DFT results

tetragonal Mg$_{2}$Mn$_{3}$Pt$_{5}$ intermetallic (P4/m) was studied in r²SCAN, where its mass density equals 13.13 g/cc, its cohesive energy per atom equals 4.96 eV/atom and its total DOS at the Fermi energy equals 0.203 per eV per atom.
Within r2SCAN+rVV10, hexagonal EuCO$_{3}$ (P6$_{3}$mc) is found to have a maximum magnetic moment on an individual atom of 6.77 μB, a saturation magnetization of 1.30 T and an energy advantage of parallel spin alignment over the best alternative arrangement of 4 meV per magnetic atom.
Within r2SCAN+U, triclinic copper iron titanium oxide (CuFe$_{2}$TiO$_{6}$) (P1) is found to have a net magnetic moment μ of 0.9 μB/atom.
As measured, TbN (Fm-3m) has a density of 9.566 g/cm³ (X-ray). Within GGA-PBE, NaCl-type TbN is found to have a mass density of 9.49 g/cc, a formation energy with respect to competing phases of -1272 meV per atom and a total DOS at the Fermi energy of 0.01 per eV per atom.
Within GGA-PBE, orthorhombic CaNiAl$_{2}$ intermetallic (Cmcm) is found to have a mass density of 3.37 g/cc, a formation energy with respect to competing phases of -27 meV per atom, a cohesive energy per atom of 3.87 eV/atom and a total DOS at the Fermi energy of 0.48 per eV per atom.
Within G0W0 from r2SCAN, orthorhombic potassium sodium aluminum hydride (K$_{2}$NaAlH$_{5}$) (Amm2) is found to have a theoretical lowest direct energy gap at the G0W0 level including spin–orbit interaction of 1.77 eV and a theoretical direct QP gap minus fundamental QP gap (G_0W_0, SOC included) of 0.00 eV.
TaOs (P4/mmm) was studied in r²SCAN, where its mass density equals 19.27 g/cc, its cohesive energy per atom equals 8.34 eV/atom and its total DOS at the Fermi energy equals 0.80 per eV per atom.
Within r²SCAN, tetragonal Mn$_{2}$Ni$_{3}$AuIn$_{2}$ intermetallic (P$\bar{4}$m2) is found to have a theoretical VBM–CBM gap of 0.0 eV.
GdScAl2 (Fm-3m) was studied in r²SCAN, where its mass density equals 4.96 g/cc, its cohesive energy per atom equals 4.21 eV/atom and its total DOS at the Fermi energy equals 0.28 per eV per atom.
Within r²SCAN, cubic cesium thallium aluminum hydride (Cs$_{2}$TlAlH$_{6}$) (Fm$\bar{3}$m) is found to have a mass density of 4.85 g/cc, a formation energy with respect to competing phases of 63 meV per atom and a cohesive energy per atom of 2.31 eV/atom.
rhombohedral Sr$_{2}$Au$_{9}$Cd$_{8}$ intermetallic (R$\bar{3}$m) was studied in r²SCAN, where its formation enthalpy equals -0.3 eV/atom.
orthorhombic zirconium iodide (ZrI$_{2}$) (Pmn2$_{1}$) was studied in r2SCAN+D3, where its net magnetic moment μ equals 0.0 μB/atom.
Within r²SCAN, GaI (Cmcm) is found to have a mass density of 4.87 g/cc, a formation energy with respect to competing phases of 102 meV per atom and a cohesive energy per atom of 2.35 eV/atom.
Within r²SCAN, tetragonal titanium telluride (TiTe) (P4/nmm) is found to have a mass density of 6.20 g/cc, a formation energy with respect to competing phases of 44 meV per atom, a cohesive energy per atom of 4.25 eV/atom and a total DOS at the Fermi energy of 0.52 per eV per atom.
Within r²SCAN, orthorhombic manganese iron nitride (MnFe$_{2}$N$_{3}$) (Cmc2$_{1}$) is found to have a cell volume per atom of 11 A^3/atom.
Experiment gives UPtGe (Imm2) a volume of 19.49 Å³/atom (diffraction). Within r²SCAN, hexagonal uranium platinum germanide (UPtGe) (P6$_{3}$/mmc) is found to have a cell volume per atom of 21 A^3/atom.
monoclinic Cs$_{2}$SbCl$_{6}$ (C2/m) was studied in r²SCAN, where its theoretical VBM–CBM gap equals 0.3 eV.
trigonal calcium europium oxide (Ca$_{2}$EuO$_{3}$) (P$\bar{3}$m1) was studied in r2SCAN+U, where its total-energy difference between valence configurations (trivalent minus divalent) equals 0.98 eV per ion and its volume reduction of the trivalent state relative to the divalent state equals 4.3 %.
NpNiB4 (Pbam) was studied in r²SCAN, where its excess volume of the spin-polarised over the non-spin-polarised state equals 4.33 % and its unit-cell deformation Σ$_{M}$ between spin-polarised and non-spin-polarised structures equals 0.83 %.
V2CN (P4/mmm) (no spin) was studied in r²SCAN, where its mass density equals 6.07 g/cc, its cohesive energy per atom equals 6.28 eV/atom and its total DOS at the Fermi energy equals 0.64 per eV per atom.
Within a learned potential, on a structure that the potential relaxed and DFT didn't, tetragonal barium niobium nitride (BaNbN$_{2}$) (P4/nmm) is found to have a MLIP-relaxed volume (no DFT relaxation) of 16.82 A^3/atom, a MLIP formation energy (MLIP-relaxed structure, no DFT relaxation) of -1.029 eV/atom and a machine-learned force field energy above the hull of competing phases (MLFF-optimised geometry, not optimised by DFT) of 140 meV per atom.
monoclinic beryllium vanadium oxide (BeV$_{2}$O$_{4}$) (P2$_{1}$/c) was studied in r2SCAN+U, where its rigidity modulus equals 108 GPa and its tensile modulus equals 277 GPa.
Within GGA-PBE, rhombohedral sodium neodymium selenide (NaNdSe$_{2}$) (R$\bar{3}$m) is found to have a mass density of 4.85 g/cc.
Within r2SCAN+U, CaMn2F10 (C2) is found to have a cell volume per atom of 14 A^3/atom.